α-Ge3N4 / r2SCAN shifted to the HSE06 gap / refractive index in the long-wavelength limit 2.09 / optical dielectric constant 4.37 / optical constant n at 589 nm 2.14 / optical birefringence (λ → ∞) 0.007 / birefringence (λ = 589 nm) 0.008 / Abbe number Vd 35; vs measured: Ge3N4 (Fd-3m): refractive index = 2.4 (Brillouin scattering combined with laser ultrasonics)
RbYTe4 [P4/nbm] / r2SCAN+rVV10 shifted to the HSE06 gap / refractive index in the long-wavelength limit 2.99 / optical dielectric constant 8.96 / optical constant n at 589 nm 4.10 / optical birefringence (λ → ∞) 0.879 / birefringence (λ = 589 nm) 2.046 / threshold energy for direct absorption of 1 per micrometer 1.94 eV
CsPN2 [C2/c] / r2SCAN shifted to the HSE06 gap / refractive index in the long-wavelength limit 1.80 / optical dielectric constant 3.23 / optical constant n at 589 nm 1.82 / optical birefringence (λ → ∞) 0.100 / birefringence (λ = 589 nm) 0.103 / Abbe number Vd 45
K2PuBr6 [C2/m] / r2SCAN+rVV10 shifted to the HSE06 gap / refractive index in the long-wavelength limit 1.87 / optical dielectric constant 3.50 / optical constant n at 589 nm 1.99 / optical birefringence (λ → ∞) 0.051 / birefringence (λ = 589 nm) 0.128 / threshold energy for direct absorption of 1 per micrometer 2.23 eV